Computed values

Crystal	Symmetry	System	Theory	Remark	Result	experiment
Ca$_{2}$Si	Fm$\bar{3}$m, cubic	-	SevenNet-l3i5 (machine-learned potential)	-	polycrystalline longitudinal sound velocity 5.540 km s⁻¹; transverse elastic wave velocity in the polycrystal 3.114 km s⁻¹; Debye temperature from elastic constants 329.4 K	-
Ir3Ge7	Im-3m	-0.5% uniaxial strain along [001]	r2SCAN meta-GGA	-	mass density 10.94 g/cc; avg. NN distance r$_{NN}$ 2.536 angstrom; shortest Ge nearest-neighbour distance 2.492 angstrom; maximum distance from Ge to its first-shell neighbors 2.588 angstrom; mean ε$_{trans}$ 0.126 %	-
TiSiC2	P3m1	-	r2SCAN meta-GGA	-	c$_{33}$ 352.6 GPa; c$_{44}$ 51.79 GPa; Poisson's ratio from the Hill-averaged bulk and shear moduli 0.306; polycrystalline longitudinal sound velocity 9.292 km s⁻¹; transverse elastic wave velocity in the polycrystal 4.914 km s⁻¹; Debye temperature from elastic constants 720.5 K	-
GaAl2B3Sb6	P3m1	-	r2SCAN meta-GGA	-	volume per atom 23.5 Å³/atom	-
InGaP$_{2}$	P3m1, trigonal	-	DFT (PBE)	-	computed bandgap energy 0.73 eV	Ga0.5In0.5P (alloy, F-43m): band gap = 1.9 eV (298 K, direct, disordered, lattice-matched to GaAs, spectroscopic ellipsometry)
Ge$_{3}$C	P3m1, trigonal	-	LAK	-	volume per atom 18.1 Å³/atom	-
Hf$_{4}$Co$_{7}$Ge$_{6}$	Im$\bar{3}$m, cubic	biaxially strained by +1.5% in the (110) plane	rev-vdW-DF2	-	DOS near E$_{F}$ (about ±0.4 eV) 0.503 states/eV per atom	-
BaTiPCl	R3m	-	DFT (PBEsol)	-	ΔE$_{f}$ -1.18 eV per atom	-
CdZnSe2	R3m	-	WC	-	computed E$_{g}$^dir 0.581 eV	CdZnSe2 (alloy, F-43m): band gap = 2.1 eV (experimental value quoted from Adachi's 2009 compilation)
Na4SnO4	P-1	-2% uniaxial strain along [001]	PET-MAD-S 1.6+D3(BJ) (machine-learned potential)	-	volume per atom 14.4 Å³/atom	unstrained Na4SnO4 (P-1): volume = 15.05 Å³/atom (293 K, diffraction)
Zr$_{3}$GeO$_{8}$	Amm2, orthorhombic	-	rigid-ion Morse (force field)	-	volume per atom 10.8 Å³/atom	Zr3GeO8 (I-42m): volume = 10.91 Å³/atom (diffraction)
S	Pbam, orthorhombic	-	DFT (PBE)	doubtful	volume per atom 26.7 Å³/atom	S (Fddd): volume = 26.15 Å³/atom (293 K, diffraction)
W2Mo2S3Te5	Pm	-	PBE+D3(BJ)	-	ΔE$_{f}$ -0.45 eV per atom	-
Pt$_{2}$Ge	P6$_{3}$/mmc, hexagonal	-	DFT (PBEsol)	-	DOS near E$_{F}$ (about ±0.2 eV) 0.529 states/eV per atom	-
VB$_{2}$O$_{4}$F	P3$_{2}$, trigonal	-	PBE+U	-	ΔE$_{f}$ -2.75 eV per atom	-
WNbO$_{4}$	P$\bar{6}$m2, hexagonal	-	PBE+D3(BJ)	-	mass density 7.924 g/cc; avg. NN distance r$_{NN}$ 2.058 angstrom; unit cell dimension a 2.892 angstrom; lattice parameter c 9.857 angstrom; average of the 6 shortest interatomic distances from the Nb site 2.054 angstrom	-